Simulation summary

1. Nb3Co2NiSi3(100) [Pnma]: r²SCAN surface energy 2.90 J/m2
2. Rb2Cr2O7 (rubidium dichromate) [C2/c]: r²SCAN volume 17.8 Å³/atom; vs expt.: volume = 17.69 Å³/atom (diffraction)
3. VO (vanadium monoxide) [Pmmn], (010) face: RPBE adsorption energy of N by RPBE -0.41 eV
4. ZnAu2O4 [Fddd], (131) surface: r²SCAN surface energy 0.93 J/m2
5. Cu4S3(11-20) [P63/m]: r²SCAN surface energy 0.40 J/m2
6. Na3VO4 (sodium orthovanadate) [I-42m]: r²SCAN density 2.59 g/cm³, cohesive energy 4.73 eV/atom; vs expt.: Na3VO4 (cubic): density = 2.722 g/cm³
7. Y3CuSb3 [P3m1]: r²SCAN calculated band gap 0.00 eV
8. ordered MgIn0.5Al1.5Te2Se2 [P2]: r²SCAN+rVV10 formation energy -0.86 eV/atom
9. GaS [R3m]: HSE06 calculated band gap 2.28 eV; vs expt.: GaS (3-layer polytype, R3m): band gap = 2.53 eV (nanostructure, optical)
10. rhombohedral perovskite BiAlO3(11-20): r²SCAN (remark: perhaps lowered by a distortion) surface energy 0.98 J/m2
11. RbKCuVTe4 [P2/c]: r²SCAN electronic permittivity by r2SCAN 8.04
12. Ba3InS4Cl [I4/mcm]: r²SCAN+rVV10 density 4.57 g/cm³, energy above competing phases -21 meV/atom, cohesive energy 4.68 eV/atom
13. ordered Mg0.25Zn0.75 [P63/mmc]: r²SCAN+rVV10 bulk modulus 73 GPa
14. Na4Mn11O24 [C2/m]: r²SCAN+U volume 12.2 Å³/atom
15. Ca3NiP2 [Pnma]: r²SCAN volume 21.4 Å³/atom
16. Mn3FeCo4Sb2 [I4/mmm]: r²SCAN (remark: the magnetic order is undecided) largest atomic moment 3.79 μB, magnetisation 0.00 T, size of the spin polarisation at Fermi level 0.00 %, lead of parallel spins over the best other order -3 meV per magnetic atom